Formula & Space group & Case & Method & Remark & Result & lab value \\
\hline
Cs$_2$NaYCl$_6$ (cesium sodium yttrium chloride) & #225 & - & HISS & - & calculated largest energy gap near the Fermi level 7.286 eV; calculated energy gap between occupied and unoccupied states 7.286 eV & - \\
MgTl$_2$SnTe$_4$ (magnesium thallium tin telluride) & #121 & - & hybrid DFT (HSE06) & - & calculated largest energy gap near the Fermi level 1.140 eV; calculated energy gap between occupied and unoccupied states 1.140 eV & - \\
Mg$_2$AgAlS$_4$ (magnesium silver aluminum sulfide) & #121 & Fe incorporated on the Mg sublattice, substitution level 1/16 & hybrid DFT (HSE06) & - & calculated largest energy gap near the Fermi level 3.283 eV; calculated energy gap between occupied and unoccupied states 3.283 eV; cell spin magnetic moment 4 μB; max. atomic spin moment m$_s$ 3.578 μB & - \\
LT-TiPtGe & - & Mg incorporated on the Pt sublattice, substitution level 1/8 & DFT-PBEsol & - & calculated largest energy gap near the Fermi level 0.418 eV; calculated energy gap between occupied and unoccupied states 0.000 eV & - \\
RbKSe$_5$ (rubidium potassium selenide) & #8 & neutral K vacancy, 28-atom host supercell & hybrid DFT (HSE06) & - & calculated largest energy gap near the Fermi level 1.574 eV; calculated energy gap between occupied and unoccupied states 0.000 eV & - \\
Cu$_3$Nb$_2$O$_8$ (copper niobium oxide) & #2 & - & PBEsol0 & not the ground state; doubtful & calculated largest energy gap near the Fermi level 3.511 eV & Cu3Nb2O8 (P-1): band gap 2.5 eV (film, 145 nm, 295 K, UV-vis absorption edge) \\
ZnO (zinc oxide) & #156 & - & mBJ & - & calculated largest energy gap near the Fermi level 2.581 eV; calculated energy gap between occupied and unoccupied states 2.581 eV & ZnO (wurtzite, P63mc): band gap 3.4 eV (300 K) \\
Al$_3$As$_2$Sb & #1 & neutral Al vacancy (site 3 of 6), 24-atom host supercell & DFT (r2SCAN) & - & calculated largest energy gap near the Fermi level 1.059 eV; calculated energy gap between occupied and unoccupied states 0.000 eV & - \\